formula & space group & case & theory & remark & calculated E_g (direct) [eV] & experiment \\
\hline
LaYAl2O6 & P-3m1 & - & HSE06@PBE & - & 5.457 & - \\
Ga3BAs4 & P-43m & - & DFT-PBE & - & 0.574 & - \\
Sn2SbTaO6 & Amm2 & - & rev-vdW-DF2 & - & 1.313 & - \\
Na4LiBr5 & I4/mmm & -0.5% uniaxial strain along [001] & HSEsol & - & 5.121 & - \\
Cs2AuGaCl6 & Pmn21 & pressurized to 4 GPa & HSE06@PBE & - & 2.209 & - \\
Ga3AlN4 & Pm & - & DFT-r2SCAN & - & 2.886 & Ga3AlN4 (alloy, P63mc): band gap 3.95 eV (film, 106 nm, 300 K, spectroscopic ellipsometry) \\
CaAl2Si2-type BaCd2As2 & P-3m1 & - & DFT-r2SCAN & - & 0.755 & band gap 0.73 eV (powder, photoluminescence) \\
Zn2HgSeTe2 & P3m1 & - & HSEsol & - & 0.530 & - \\
copper antimony disulphide & Pnma & [100], [001] shear strain component = +5.4% & DFT-HSE06 & - & 1.735 & unstrained CuSbS2 (Pnma): smallest direct gap 1.6 eV (300 K, optical absorption) \\
Li2BiAsCl12 & P-1 & - & r2SCAN+SOC & - & 0.713 & - \\
rutile-type silicon(IV) oxide & - & [100], [001] shear strain component = +1.2% & DFT (LDA) & - & 5.669 & unstrained SiO2 (P42/mnm): optical gap 8.75 eV (single crystal, 290 K, optical absorption threshold) \\
La2ZrN2S2 & P-6m2 & - & DFT-r2SCAN & - & 0.638 & - \\
ilmenite-type LiAsO3 & R-3 & - & HSE06@PBE & - & 5.689 & - \\
half-Heusler LiZnAs & F-43m & - & DFT-HSE06 & - & 1.897 & band gap 1.51 eV \\
Li6LaYSb4 & P2/m & fixed Li6LaYBi4 cell & DFT-PBE & doubtful: the gap is so narrow that the bands may be crossed or inverted & 0.417 & - \\
Cd2SeTe & P-4m2 & - & SCAN & - & 0.885 & - \\
ScGaO3 & R32 & fixed InGaO3 cell & GW (G0W0 from PBE) & - & 4.662 & - \\
InGaPAs & R3m & - & DFT-r2SCAN & - & 0.746 & - \\
HfSeTe & - & two-dimensional crystal & DFT-PBEsol & doubtful: the gap is so narrow that the bands may be crossed or inverted & 0.590 & - \\
tin(IV) oxide & I4/m & - & DFT-r2SCAN & - & 1.438 & SnO2 (P42/mnm): band gap 3.5 eV (approximate) \\
In2AlAsSb2 & Imm2 & at 4.5 GPa & DFT-r2SCAN & - & 0.800 & - \\
Al5P4As & I-4 & - & HSE06@PBE & - & 2.657 & - \\
HfSiC2 & R3m & fixed TiSiC2 cell & DFT-PBE & - & 1.211 & - \\
MoSSe & - & sheet, +2% biaxial strain in its plane & HSE06@PBE & - & 1.817 & - \\